DFT results

HSE03 predicts that WTa (Fd3̄m, No. 227) has a density of states within about 0.2 eV of the Fermi energy of 0.677 states/eV per atom.
SCAN gives FeCoNi₂ (P4/mmm, No. 123) ((001)-plane biaxial strain: +2%, cell clamped out of plane) a magnetic moment of 1.50 μB per atom.
N12 gives SrCa₅O₆ (C2/m, No. 12) ((001) in-plane biaxial strain of -0.5%) a computed bandgap of 3.57 eV.
optPBE-vdW gives Ca2YAuO6 (Fm-3m) (remark: doubtful) a reciprocal of the direction-averaged inverse hole effective mass of 2.181 m₀.
DD-RSH-CAM+SOC predicts that scheelite hafnium germanate ((001)-plane biaxial strain: +2.4%, cell clamped out of plane) has a computed bandgap of 7.15 eV.
mBEEF predicts that Ca₂AuB (R3m, No. 160) (fixed Ca₂IrB cell) (remark: doubtful) has an average electron speed at the Fermi level of 4.215 10⁵ m/s.
MACE-MPA-0 (machine-learned potential) predicts that CdCo₂P₂ (I4/mmm, No. 139) ((100)-plane biaxial strain: +1.5%, cell clamped out of plane) has a strain energy of 5.009 meV atom⁻¹ and an average of the two in-plane principal stresses (tension taken as positive) of 3.792 GPa.
r²SCAN0 gives Zr₃SSe₅ (P3m1, No. 156) a computed direct gap Eg,dir of 2.599 eV.
r²SCAN+D3(BJ) gives CaHg₂Zn₂Te₅ (R3m, No. 160) a volume of 33.4 Å³ per atom.
SCAN+rVV10 predicts that ZrSn2S3Se3 (P3m1) (+0.75% uniaxial strain along [11-20]) has a volume of 24.7 Å³ per atom.
PET-OMAD-S (machine-learned potential) predicts that Nb2ZrTiN4 (P3m1) has a lowest optical phonon frequency at Γ (imaginary shown as negative) of 111.3 1/cm.
TASK predicts that GdTaO4 (P2/c) (-1% biaxial strain in the (001) plane) has a magnetic moment of 1.17 μB per atom. In experiments on unstrained GdTaO4 (C2/c), the saturation moment per atom is 1.147 μB (powder, saturating magnetisation at 2 K and 9 T).
DFT-LDA gives TiV₂Ga₃ (Cmmm, No. 65) (under uniaxial strain of +2.4% in the [010] direction) a computed bandgap of 0.00 eV.
r²SCAN+rVV10 predicts that YFe2SiP (I4mm) has an E_form of -0.76 eV atom⁻¹.
DFT-LDA predicts that Ag2CdSnS2Se2 (Fmm2) has a volume of 24.8 Å³ per atom.
MACE-MPA-0+D3(BJ) (machine-learned potential) gives BaO₄Br₂ (Ccce, No. 68) a G_VRH of 14.60 GPa, a Hill Young's modulus EH of 36.41 GPa, a Poisson's ratio (Voigt–Reuss–Hill average) of 0.247, a polycrystalline longitudinal sound velocity of 3.231 km s⁻¹, a polycrystalline shear wave velocity of 1.873 km s⁻¹ and a Debye characteristic temperature from elastic data of 225.8 K.
r2SCAN meta-GGA gives PdPbF₆ (R3̄, No. 148) ((0001) in-plane biaxial strain of -2%) a static dielectric constant of 10.3.
DFT (PBEsol) gives Ag₅BrI₄ (I4/mmm, No. 139) ((110) in-plane biaxial strain of -2%) (remark: without LO-TO splitting) a highest Γ-point phonon frequency of 141 1/cm.
r2SCAN meta-GGA gives Sc₂MnAgC (P4/mmm, No. 123) (under uniaxial strain of +1% in the [001] direction) a volume of 16.4 Å³ per atom.
DFT (PBEsol) predicts that TaRuPt₄ (F4̄3m, No. 216) (remark: doubtful) has a magnetic moment of 0.19 μB per atom.
TPSSh gives AlGa₂P₂Sb (Cm, No. 8) ((100) in-plane biaxial strain of -2%) a computed direct gap Eg,dir of 1.110 eV.
PBEsol+DMFT predicts that YMnRuGe₂ (F222, No. 22) has a computed bandgap of 0.00 eV.
r²SCAN+rVV10 gives TiTaAgC (R3m, No. 160) an E_form of -0.45 eV atom⁻¹.
HSE06 hybrid DFT predicts that InB₄NAs₄ (R3m, No. 160) ((101̄0) in-plane biaxial strain of +2.4%) has a volume of 14.6 Å³ per atom.
DFT (PBEsol) predicts that HfZrTi₂N₄ (Pmm2, No. 25) (remark: without LO-TO splitting) has a highest Γ-point phonon frequency of 684 1/cm.
r2SCAN meta-GGA gives In₂Al₅N₄As₃ (R3m, No. 160) a volume of 16.1 Å³ per atom.
GAM predicts that Ga₄AlAs₃Sb₂ (R3m, No. 160) has a volume of 27.3 Å³ per atom.
HSE06+D3(BJ) gives HfZr2S3Se3 (P3m1) a computed direct gap Eg,dir of 1.842 eV, a reciprocal of the direction-averaged inverse hole effective mass of 0.501 m₀, a G_VRH of 32.41 GPa, a Hill Young's modulus EH of 78.41 GPa, an elastic stiffness c11 of 141.8 GPa and an elastic stiffness c12 of 27.60 GPa.
PET-OMat-S (machine-learned potential) gives CaBi (P6₃/mmc, No. 194) ((0001) in-plane biaxial strain of -0.8%) a strain energy of 1.337 meV atom⁻¹ and an average of the two in-plane principal stresses (tension taken as positive) of -0.796 GPa.
DFT (PBEsol) predicts that LaNbGe (P4/nmm, No. 129) has an E_form of -0.59 eV atom⁻¹.
DFT-LDA gives ScPd₂Si₂ (I4/mmm, No. 139) a computed bandgap of 0.00 eV.
r2SCAN meta-GGA gives CdPb₂Sn₂Te₅ (Imm2, No. 44) (fixed MgPb₂Sn₂Te₅ cell) a mean nearest-neighbour (NN) spacing of 3.127 Å and a mean distance between the cadmium site and the 6 closest atoms of 3.107 Å.